Computed values

HSE06 hybrid DFT run on Th3P4 [I-43d] finished: theoretical least direct gap = 0.79 eV, theoretical band gap with spin-orbit coupling = 0.55 eV, theoretical least direct gap with spin-orbit coupling = 0.72 eV; vs experiment: band gap = 0.44 eV (experimental value quoted from Schoenes et al.), band gap = 0.43 eV (Th3P4 type)
r2SCAN meta-GGA run on PtIr3Y2Ge4 [P-4m2] finished: field gradient Vzz (Y) = 4.42 ×10²¹ V/m², field gradient's asymmetry (Y) = 0.15
HSE06 hybrid DFT run on ReMgRa2O6 [Fm-3m] finished: sizes of the largest moments within atomic spheres (Re) = 0.46 μB
r2SCAN meta-GGA run on Rh3TaZr2 [Immm] finished: permittivity at 633 nm (ε1) = 9.1, permittivity at 633 nm (ε2) = 23
r2SCAN+U run on MnIn2PaO6 [R3] finished: magnetic moment = 0.6 μB per atom
r2SCAN+rVV10 run on GaLa8Sb5 [I-4] finished: volume = 32 Å³ per atom
r2SCAN+U+rVV10 run on MnAmI6 [C2/m] finished: theoretical band gap = 0.0 eV
r2SCAN+rVV10 run on PdTl2I2Br2 [Pmm2] finished: nearest neighbours (Pd–Br) = 2.49 Å, nearest neighbours (Pd–I) = 2.60 Å, nearest neighbours (Tl–Br) = 3.36 Å